We ran HSEsol on chalcopyrite ZnSnP2 and found that its calculated smallest direct gap is 1.627 eV. As measured, ZnSnP2 (I-42d) has a band gap of 1.69 eV (295 K, band-to-band photoluminescence).